tetragonal La3BaAs3S (space group P4_2/mcm) by DFT-r2SCAN -> average volume per atom 31 Å³/atom
ZnPtO2 (space group P41212) by DFT-r2SCAN -> average volume per atom 12 Å³/atom
InGe3N5 (space group P21) by DFT-r2SCAN -> average volume per atom 13 Å³/atom
ilmenite-type VMnO3 (space group P-1) by r²SCAN+U -> average volume per atom 11 Å³/atom
monoclinic TiLa2O5 (space group P2_1/c) by DFT-r2SCAN -> average volume per atom 13 Å³/atom [experiment: TiLa2O5 (Pnma): volume 15.32 Å³/atom (diffraction)]
rhombohedral Cu6NiCo3 (space group R-3m) by DFT-r2SCAN -> average volume per atom 11 Å³/atom
trigonal V3As7 (space group P-3m1) by r²SCAN+rVV10 -> average volume per atom 18 Å³/atom
triclinic Ta2O2N (space group P1) by DFT-r2SCAN -> average volume per atom 11 Å³/atom
cubic Ru2Zn2Cu3NaO12 (space group Pn-3) by r²SCAN+U -> average volume per atom 10 Å³/atom
SrInAlO4 (space group P212121) by DFT-r2SCAN -> average volume per atom 13 Å³/atom
trigonal Ga3CuO5 (space group P-3m1) by DFT-r2SCAN -> average volume per atom 11 Å³/atom
orthorhombic BeHgSe2 (space group Pna2_1) by r²SCAN+rVV10 -> average volume per atom 22 Å³/atom
cubic Ir2Cu3Li2NaO12 (space group Pn-3) by r²SCAN+U -> average volume per atom 10 Å³/atom
tetragonal FeGe (space group P4/mmm) by DFT-r2SCAN -> average volume per atom 13 Å³/atom [experiment: FeGe (P213): volume 12.89 Å³/atom (diffraction)]
orthorhombic HfAuBiTe4 (space group Pnma) by r²SCAN+rVV10 -> average volume per atom 31 Å³/atom
trigonal Sn3Hf4PtNi4Ac4Sb2F10 (space group P3m1) by DFT-HSE06 -> average volume per atom 18 Å³/atom
monoclinic Pt2Se (space group Pm) by r²SCAN+rVV10 -> average volume per atom 18 Å³/atom
monoclinic TaHfPd2Se6 (space group C2/m) by r²SCAN+rVV10 -> average volume per atom 23 Å³/atom
Fe6Pd (space group R-3) by DFT-r2SCAN -> average volume per atom 12 Å³/atom
orthorhombic Ni3ZnO4 (space group Cmmm) by r²SCAN+U -> average volume per atom 9 Å³/atom
monoclinic WBiO4 (space group P2/c) by r²SCAN+U -> average volume per atom 13 Å³/atom
KRuO3 (space group R-3) by DFT-HSE06 -> average volume per atom 15 Å³/atom
trigonal Co9Ta2Hf (space group P-3m1) by DFT-r2SCAN -> average volume per atom 12 Å³/atom
monoclinic Pd5C3Bi (space group C2) by DFT-r2SCAN -> average volume per atom 14 Å³/atom